Calculated properties

Compound; Symmetry; System; Method; Remark; Result; observed
Cs2SnBr3Cl3; Fmm2; -; DFT (PBEsol); -; mean distance from Br to its nearest neighbour 2.612 Å; -
silver orthoarsenate; P-43n; -; PBE+D3; doubtful: it includes the strain energy of another functional's geometry; energy of formation -0.60 eV/atom; formation enthalpy = -634 kJ/mol, or -0.821 eV per atom (at 298 K)
TaHfC2; R-3m; (10-10) face, 3.7 Å slab; DFT (PBE); -; work function 3.26 eV; -
Ta5Sb4; I4/m; -; PET-OMAD-S (machine-learned potential); -; volume 20.5 Å³/atom; volume = 20.62 Å³/atom (293 K, diffraction)
GaIn3Se3S; Pm; 2D form, 2 layers thick; SevenNet-l3i5+D3(BJ) (machine-learned potential); -; cleavage energy 0.29 J/m2; -
AuBi2; Fm-3m; (111) surface, 16.4 Å film; r2SCAN+D4; doubtful: it includes the strain energy of another functional's geometry; surface energy 0.61 J/m2; -
Mg2Cd2Se3S; Cm; -; DFT (PBEsol); -; "longitudinal speed of sound in a polycrystal 4.089 km/s; transverse speed of sound in a polycrystal 1.875 km/s; elastic Debye temperature 211.7 K"; -
Sn5Mn6YGe; P-6m2; -; DFT (PBE); -; "density of states within about 0.4 eV of the Fermi level 0.564 states/eV per atom; spin polarisation near the Fermi level -13.16 %; largest spin moment on one atom 2.306 μB; energy of mixing from YMn6Sn6 and YMn6Ge6 in the P6/mmm structure 24.91 meV/atom"; -
Pd3PtGe4; Cmc2_1; -; LAK; doubtful: it includes the strain energy of another functional's geometry; energy of formation -0.33 eV/atom; -
AlInTi6C2; P4/mmm; neutral vacant titanium site (site 3 of 3), pure-element reservoirs, 30-atom supercell; DFT (r2SCAN); doubtful: it includes the strain energy of another functional's geometry; defect formation energy 2.97 eV; -
MoWS4; Cm; 2D form, 2 layers thick; DFT (PBE); doubtful; ionization energy 5.37 eV; -
Al4CuRh; I422; (100) face, 12.0 Å slab; revPBE; -; work function 4.18 eV; -
MoTaMg2O6; R3; neutral magnesium-on-tantalum antisite, simulation box of 40 atoms; DFT (PBEsol); not the ground state; "net spin moment of the cell 8.999 μB; largest spin moment on one atom 2.262 μB"; -
Hf2Ge3SiN8; R-3m; -; DFT-LDA; doubtful: it includes the strain energy of another functional's geometry; energy of mixing from Ge5SiN8 and Hf5SiN8 in the R-3m structure 114.5 meV/atom; -
Si2GeSn; P3m1; (11-20) face, hydrogen-terminated film, 6.2 Å thick; DFT (PBE); -; "distance between the film's outermost nuclei other than H 4.242 Å; shortest distance between two atoms other than H 2.419 Å"; -
HfO2; Pbca; (001) surface, 5.0 Å film; HSE06@PBE; -; ionization energy 8.52 eV; -